Relaxed structures from a DFT study of InP (F-43m) with N on 1.56% of the P sites (3.1×10²⁰ cm⁻³); periodic array of neutral dopants, at the undoped r2SCAN+rVV10 lattice

They can include metastable forms, forms that only their symmetry keeps from distorting, and reference structures, such as a clean host or a free molecule. Many lattices were held, and may come from another functional.

A doped cell (64 In, 1 N and 63 P atoms), relaxed in r2SCAN on the undoped crystal's lattice:
128
Lattice="0 11.7714 11.7714 11.7714 0 11.7714 11.7714 11.7714 0" pbc="T T T"
In 5.886 5.886 0
In 8.829 8.829 0
P 1.471 1.471 1.462
P 4.414 4.414 1.471
P 7.357 7.357 1.471
P 10.3 10.3 1.471
In 2.938 0.005 2.941
In 0.005 2.938 2.941
In 8.829 5.886 2.943
In 5.886 8.829 2.943
P 4.415 1.471 4.414
P 1.471 4.415 4.414
P 7.358 4.414 4.415
P 4.414 7.358 4.415
P 10.3 7.357 4.415
P 7.357 10.3 4.415
P 13.243 10.3 4.414
P 10.3 13.243 4.414
In 5.887 0.005 5.89
In 2.943 2.943 5.885
In 0.005 5.887 5.89
In 5.889 5.889 5.89
In 8.826 8.826 5.89
In 14.71 8.827 5.89
In 11.771 11.771 5.885
In 8.827 14.71 5.89
P 7.367 1.471 7.357
P 4.415 4.415 7.357
P 10.359 4.355 7.362
P 13.243 7.348 7.357
P 1.471 7.367 7.357
P 7.357 7.357 7.371
P 10.3 10.3 7.357
P 16.186 10.3 7.357
P 4.355 10.359 7.362
P 7.348 13.243 7.357
P 13.243 13.243 7.357
P 10.3 16.186 7.357
In 5.887 2.938 8.824
In 2.938 5.887 8.824
In 8.859 5.855 8.823
In 11.776 8.827 8.824
In 5.855 8.859 8.823
In 8.827 11.776 8.824
In 14.715 11.771 8.829
In 11.771 14.715 8.829
P 10.359 1.477 10.241
P 13.238 4.355 10.241
P 1.477 10.359 10.241
P 4.355 13.238 10.241
P 7.361 4.41 10.296
P 4.41 7.361 10.296
P 10.304 7.354 10.296
P 16.185 7.357 10.3
P 7.354 10.304 10.296
P 13.243 10.3 10.3
P 19.129 10.3 10.3
P 10.3 13.243 10.3
P 16.186 13.243 10.3
P 7.357 16.185 10.3
P 13.243 16.186 10.3
P 10.3 19.129 10.3
In 8.859 2.938 11.741
In 11.777 5.855 11.741
In 2.938 8.859 11.741
In 5.855 11.777 11.741
In 5.886 5.886 11.771
In 8.829 8.829 11.771
In 14.71 8.826 11.774
In 11.776 11.776 11.773
In 17.66 11.776 11.774
In 8.826 14.71 11.774
In 14.71 14.71 11.773
In 11.776 17.66 11.774
P 10.304 4.41 13.239
P 7.357 7.357 13.243
P 13.229 7.357 13.243
P 4.41 10.304 13.239
P 10.304 10.304 13.246
P 16.185 10.3 13.243
P 7.357 13.229 13.243
P 19.129 13.257 13.243
P 10.3 16.185 13.243
P 16.181 16.181 13.246
P 13.257 19.129 13.243
P 13.243 13.243 13.252
In 8.829 5.886 14.714
In 14.71 5.889 14.711
In 5.886 8.829 14.714
In 11.777 8.859 14.745
In 8.859 11.777 14.745
In 14.719 11.767 14.723
In 20.597 11.776 14.711
In 5.889 14.71 14.711
In 11.767 14.719 14.723
In 17.627 14.709 14.745
In 14.709 17.627 14.745
In 11.776 20.597 14.711
P 10.304 7.361 16.19
P 7.361 10.304 16.19
P 13.238 10.359 16.245
P 10.359 13.238 16.245
P 16.126 13.248 16.245
P 13.248 16.126 16.245
P 19.125 16.181 16.19
P 16.181 19.125 16.19
In 14.719 8.838 17.653
In 8.859 8.859 17.662
In 17.648 11.767 17.653
In 8.838 14.719 17.653
In 11.767 17.648 17.653
In 17.627 17.627 17.662
In 11.945 11.945 17.83
In 14.541 14.541 17.83
P 10.359 10.359 19.123
N 13.243 13.243 19.129
P 16.126 16.126 19.123
P 19.129 19.129 19.114
In 14.541 11.945 20.427
In 11.945 14.541 20.427
In 11.767 8.838 20.604
In 8.838 11.767 20.604
In 17.648 14.719 20.604
In 14.719 17.648 20.604
In 20.597 17.66 20.596
In 17.66 20.597 20.596
In 11.767 11.767 23.534
In 14.719 14.719 23.534
